Computed values

TiWRuAg in P4mm, #99 by PET-OMat-S (machine-learned potential) => elastic stiffness coefficient c44 91.50 GPa, Poisson's ratio from the Hill-averaged bulk and shear moduli 0.321, polycrystalline longitudinal sound velocity 4.492 km/s, transverse acoustic velocity vT in polycrystalline form 2.304 km/s, Debye temperature (elastic) 303.1 K
K₂TlIn in F4̄3m, #216 by GGA-PBE => elastic stiffness coefficient c44 6.03 GPa, Poisson's ratio from the Hill-averaged bulk and shear moduli 0.315, polycrystalline longitudinal sound velocity 2.122 km/s, transverse acoustic velocity vT in polycrystalline form 1.103 km/s, Debye temperature (elastic) 112.9 K
CdZnNCl in P3m1, #156 by PBE+D3(BJ) (remark: doubtful) => elastic stiffness coefficient c44 1.95 GPa, Poisson's ratio from the Hill-averaged bulk and shear moduli 0.451
SnSi₅ in P3m1, #156, lattice fixed to that of GeSi₅ by PET-OMat-S (machine-learned potential) => elastic stiffness coefficient c44 40.76 GPa, Poisson's ratio from the Hill-averaged bulk and shear moduli 0.304, polycrystalline longitudinal sound velocity 6.908 km/s, transverse acoustic velocity vT in polycrystalline form 3.663 km/s, Debye temperature (elastic) 442.6 K
Ga₄Se₃S in P3m1, #156 by PET-OMAD-S+D3(BJ) (machine-learned potential) => elastic stiffness coefficient c44 14.86 GPa, Poisson's ratio from the Hill-averaged bulk and shear moduli 0.238
NaAuAs in P6₃/mmc, #194 by PET-MAD-S 1.6 (machine-learned potential) => elastic stiffness coefficient c44 7.52 GPa, Poisson's ratio from the Hill-averaged bulk and shear moduli 0.360, polycrystalline longitudinal sound velocity 2.970 km/s, transverse acoustic velocity vT in polycrystalline form 1.389 km/s, Debye temperature (elastic) 162.3 K
Al₂B₂N₃P in P3m1, #156 by PET-OMat-S (machine-learned potential) => elastic stiffness coefficient c44 46.99 GPa
Cd2STe in R3m by Stillinger-Weber (force field) => elastic stiffness coefficient c44 25.60 GPa, Poisson's ratio from the Hill-averaged bulk and shear moduli 0.272, polycrystalline longitudinal sound velocity 3.906 km/s, transverse acoustic velocity vT in polycrystalline form 2.186 km/s, Debye temperature (elastic) 235.4 K
CoNi₄Cu₅ in P6̄m2, #187 by PET-OMat-S (machine-learned potential) => elastic stiffness coefficient c44 51.92 GPa, Poisson's ratio from the Hill-averaged bulk and shear moduli 0.322, polycrystalline longitudinal sound velocity 5.474 km/s, transverse acoustic velocity vT in polycrystalline form 2.804 km/s, Debye temperature (elastic) 417.6 K
Y3Sc2Al2N7 in R3m by PET-OMat-S (machine-learned potential) => elastic stiffness coefficient c44 108.8 GPa, Poisson's ratio from the Hill-averaged bulk and shear moduli 0.261, polycrystalline longitudinal sound velocity 7.888 km/s, transverse acoustic velocity vT in polycrystalline form 4.486 km/s, Debye temperature (elastic) 648.8 K
MgCd₂S₃ in P3m1, #156 by SevenNet-l3i5 (machine-learned potential) => elastic stiffness coefficient c44 13.77 GPa, Poisson's ratio from the Hill-averaged bulk and shear moduli 0.362, polycrystalline longitudinal sound velocity 4.388 km/s, transverse acoustic velocity vT in polycrystalline form 2.041 km/s, Debye temperature (elastic) 233.6 K
Ga₃AlP₂As₂ in P4̄m2, #115 by SevenNet-l3i5 (machine-learned potential) => elastic stiffness coefficient c44 45.63 GPa
ZnIn₂S₄ in I4̄, #82 by PET-OMAD-S (machine-learned potential) => elastic stiffness coefficient c44 26.44 GPa, Poisson's ratio from the Hill-averaged bulk and shear moduli 0.279, polycrystalline longitudinal sound velocity 3.739 km/s, transverse acoustic velocity vT in polycrystalline form 2.071 km/s, Debye temperature (elastic) 240.1 K
LuAlO₃ in R3m, #160 by SevenNet-0 (machine-learned potential) => elastic stiffness coefficient c44 116.0 GPa, Poisson's ratio from the Hill-averaged bulk and shear moduli 0.306, polycrystalline longitudinal sound velocity 6.348 km/s, transverse acoustic velocity vT in polycrystalline form 3.357 km/s, Debye temperature (elastic) 495.9 K
body-centered cubic Mo by revPBE => elastic stiffness coefficient c44 101.5 GPa, Poisson's ratio from the Hill-averaged bulk and shear moduli 0.304, polycrystalline longitudinal sound velocity 6.500 km/s, transverse acoustic velocity vT in polycrystalline form 3.450 km/s, Debye temperature (elastic) 455.6 K [observed: C44 = 110 GPa (bcc, single crystal, 298 K), Poisson's ratio = 0.3 (bcc, polycrystal, from sound speeds), longitudinal speed of sound = 6300 m/s (typical value), transverse speed of sound = 3.35 km/s (polycrystal, 295 K), Debye temperature = 380 K (bcc, 298 K)]
MoCuCo₂ in P4/mmm, #123 by SevenNet-0 (machine-learned potential) (remark: doubtful: it relaxed to a cell whose proportions differ from the given one's by over 8%) => elastic stiffness coefficient c44 54.50 GPa, Poisson's ratio from the Hill-averaged bulk and shear moduli 0.404
B2 RuTi in Pm-3m by revPBE => elastic stiffness coefficient c44 87.28 GPa, Poisson's ratio from the Hill-averaged bulk and shear moduli 0.280, polycrystalline longitudinal sound velocity 6.506 km/s, transverse acoustic velocity vT in polycrystalline form 3.598 km/s, Debye temperature (elastic) 485.0 K
HgCdSTe in P4̄m2, #115 by PBE+D3(BJ) => elastic stiffness coefficient c44 8.94 GPa, Poisson's ratio from the Hill-averaged bulk and shear moduli 0.402, polycrystalline longitudinal sound velocity 3.070 km/s, transverse acoustic velocity vT in polycrystalline form 1.242 km/s, Debye temperature (elastic) 134.4 K
HfZrGe₂S₈ in P422, #89 by PET-MAD-S 1.6 (machine-learned potential) => elastic stiffness coefficient c44 42.14 GPa
ZrSe₂ in P3̄m1, #164 by PBE+D3(BJ) => elastic stiffness coefficient c44 15.34 GPa, Poisson's ratio from the Hill-averaged bulk and shear moduli 0.200
GaCo₆InN₂ in P4/mmm, #123 by PET-OMat-S (machine-learned potential) => elastic stiffness coefficient c44 71.92 GPa
IrNi₂Cu₂ in R3̄m, #166 by PET-OMat-S (machine-learned potential) => elastic stiffness coefficient c44 75.55 GPa, Poisson's ratio from the Hill-averaged bulk and shear moduli 0.300, polycrystalline longitudinal sound velocity 5.097 km/s, transverse acoustic velocity vT in polycrystalline form 2.722 km/s, Debye temperature (elastic) 393.5 K
HfZrNbN₃ in I4mm, #107 by SevenNet-l3i5 (machine-learned potential) => elastic stiffness coefficient c44 81.12 GPa, Poisson's ratio from the Hill-averaged bulk and shear moduli 0.326, polycrystalline longitudinal sound velocity 6.556 km/s, transverse acoustic velocity vT in polycrystalline form 3.329 km/s, Debye temperature (elastic) 489.3 K
NbSnC₂ in P3̄m1, #164 by PET-OMAD-S (machine-learned potential) => elastic stiffness coefficient c44 69.53 GPa, Poisson's ratio from the Hill-averaged bulk and shear moduli 0.304, polycrystalline longitudinal sound velocity 5.657 km/s, transverse acoustic velocity vT in polycrystalline form 3.001 km/s, Debye temperature (elastic) 410.5 K